Simulation summary

CaTeO4 (space group Pbcn); r2SCANh; E_form: -1.96 eV per atom
LiZnPS4 (space group I-4); r2SCAN+rVV10; E_form: -0.79 eV per atom
Tb2BaO4 (space group Pnma); r²SCAN; E_form: -3.58 eV per atom
Al2Te3 (space group Cc); r2SCAN+rVV10; E_form: -0.52 eV per atom [lab value: Al2Te3 (phase not stated): formation enthalpy = -319 kJ/mol]
orthorhombic CoMnGe; r²SCAN; E_form: -0.22 eV per atom
Ge2Te3 (space group C2); r2SCAN+rVV10; E_form: -0.03 eV per atom
Sc2WC2 (space group C2/c); r²SCAN; E_form: -0.57 eV per atom
NbCuO3 (space group R3c); r2SCAN+U; E_form: -2.22 eV per atom
ordered CdTe0.75Se0.25 (space group Pmm2); r2SCAN+rVV10; E_form: -0.56 eV per atom
Fe8Al2Si (space group C2/m); r²SCAN; E_form: -0.17 eV per atom
Au3Ag4 (space group Immm); revTPSS; E_form: -0.06 eV per atom
B20 RhSi (space group P213); GGA-PBEsol; E_form: -0.89 eV per atom [lab value: formation enthalpy = -122.17 kJ/mol]
Cu3TiSe4 (space group P-43m); r²SCAN; E_form: -0.64 eV per atom
W2CrAlO8 (space group Cm); r2SCAN+U; E_form: -2.46 eV per atom
GaCoMnV (space group F-43m), spin polarisation off; r²SCAN; E_form: -0.19 eV per atom
Ni3Fe5 (space group P4/mmm); r²SCAN; E_form: -0.06 eV per atom
CuHfSiAs (space group P4/nmm); GGA-PBEsol; E_form: -0.60 eV per atom
Cu3AsSe4 (space group I-42m); r²SCAN; E_form: -0.19 eV per atom [lab value: formation enthalpy = -150 kJ/mol (at 298 K, by electromotive force measurements)]
ScKRb2F6 (space group I4/m); r²SCAN; E_form: -3.58 eV per atom
L21 TiCo2Si; r²SCAN; E_form: -0.69 eV per atom [lab value: formation enthalpy = -245.6 kJ/mol (powder, 298 K, high-temperature direct synthesis calorimetry)]
AlBa2 (space group C2/m); r²SCAN; E_form: -0.15 eV per atom
CuAg2AsSe4 (space group I-4); r²SCAN; E_form: -0.14 eV per atom
ordered Ga0.25Al0.75N (space group Pmn2_1); HSE; E_form: -1.27 eV per atom
Ba2SnSe3F2 (space group Pnma); r²SCAN; E_form: -2.40 eV per atom
Na3BS3 (space group C2/c); r2SCAN+rVV10; E_form: -1.13 eV per atom
LaLuP2O8 (space group I-4m2); HSE; E_form: -3.11 eV per atom
CuSn2As3 (space group Cc); r²SCAN; E_form: -0.10 eV per atom
AlMoB MAB phase; r²SCAN; E_form: -0.48 eV per atom [lab value: formation enthalpy = -132 kJ/mol (layered orthorhombic AlMoB, ceramic, 298 K, thermal analysis and calorimetry with literature data for MoB and Al)]
PbSiTeO6 (space group P312); HSE; E_form: -1.64 eV per atom
Ga4Co2Tc (space group P4/mmm); r²SCAN; E_form: -0.18 eV per atom
Sn2NiSr (space group Cmcm); r2SCAN+rVV10; E_form: -0.55 eV per atom
Ta4CoC2 (space group P63/mmc); r²SCAN; E_form: -0.48 eV per atom